| Compound | Symmetry | System | Method | Result | experiment |
|---|---|---|---|---|---|
| Ge$_2$N$_2$O | Cmc2$_1$, no. 36 | - | DFT-PBEsol | length of lattice vector a 9.375 angstrom; lattice parameter b 5.795 angstrom; lattice parameter c 5.143 angstrom; crystallographic density D$_x$ 4.500 g/cm^3; ⟨d$_{NN}$⟩ 1.804 angstrom; min. O–1NN distance 1.782 angstrom | a = 9.312, b = 5.755, c = 5.105 Å (diffraction, on the paper's own axes) |
| Cu$_{12}$AlZnBi$_2$ | P$\bar{6}$m2, no. 187 | -2.4% uniaxial strain along [11-20] | PET-MAD-S 1.6 (machine-learned potential) | V/N 13.9 Å³/atom | - |